Computed values

Task: estimate the EAM (force field) result for trigonal Co2AgAl in P3m1.
Answer: volume 14.0 Å³ per atom

Task: estimate the GGA-PBEsol result for hexagonal Mg6MnGa2 in P-62m (remark: not the ground state).
Answer: density of states within about 0.2 eV of the Fermi level 0.573 states/eV per atom, spin polarisation near the Fermi level -50.28 %, shear modulus (Hill average) 29.63 GPa, Young's modulus (Hill average) 73.28 GPa, elastic constant C11 98.02 GPa and elastic constant C12 25.99 GPa

Q: What does N12 give for B20 manganese monosilicide in P2_13?
A: The magnetic moment is 0.44 μB per atom.
In the lab, it shows a saturation moment per atom of 0.2 μB (cubic B20, single crystal, SQUID magnetometry).

Task: estimate the GGA-PBEsol result for a slab cut parallel to the (11-20) plane of NbInS2 (thickness t ≈ 8 Å).
Answer: lattice constant a 5.685 Å, lattice constant b 8.625 Å, mean distance to the nearest neighbour 2.505 Å and height between the outermost atoms 6.866 Å

Q: What does r²SCAN+rVV10 give for the (0001) surface of Fe2Ni7 in P-31m (6.0 Å film)?
A: The magnetic moment is 1.29 μB per atom.

Task: estimate the r²SCAN+SOC result for tetragonal ordered W0.5Mo0.5Pd2 in P4/mmm.
Answer: density of states within about 0.4 eV of the Fermi level 0.718 states/eV per atom

Q: What does GGA-PBEsol give for the (100) surface of tetragonal BaPd2Ag4 in I4/mmm (10.5 Å thick film)?
A: The work function is 3.72 eV.

Q: What does r2SCAN meta-GGA give for the (100) surface of ScZrSi in P4/nmm (12.0 Å film)?
A: The calculated band gap is 0.00 eV.

Task: estimate the AM05 result for the (11-20) surface of trigonal PdNi3GeSi in P3m1 (5.9 Å thick film).
Answer: work function 4.59 eV

Q: What does TM give for rhombohedral NaLaSe2 in R-3m?
A: The calculated widest gap near the Fermi level is 2.179 eV and the calculated gap between filled and empty levels is 2.179 eV.

Task: estimate the HSE06 hybrid DFT result for ScAgSn in P-6m2.
Answer: calculated band gap 0.00 eV

Q: What does r2SCAN meta-GGA give for RuRhPtAl3 in Amm2?
A: The calculated band gap is 0.00 eV.

Task: estimate the r2SCAN meta-GGA result for a Nb_Ti center (12-fold site) in rhombohedral TiW in R3 (1 in every 16 substituted).
Answer: density of states within about 0.4 eV of the Fermi level 0.953 states/eV per atom

Q: What does GGA-PBEsol give for a neutral F vacancy (site 2 of 3) in CsSc2F7 in Cmmm (30-atom cell, from the pure elements)?
A: The formation energy is 6.56 eV.

Q: What does GGA-PBEsol give for a Rh_Ni center in hexagonal barium nickelate in P6_3mc (1 in every 6 substituted)?
A: The net spin moment of the cell is 1 μB and the largest spin moment on one atom is 0.493 μB.

Task: estimate the r²SCAN+D3(BJ) result for a 2D sheet of monoclinic TaMoSe4 in Cm (1L).
Answer: mean distance to the nearest neighbour 2.547 Å, height between the outermost atoms 3.406 Å, lattice constant a 3.384 Å and lattice constant b 11.70 Å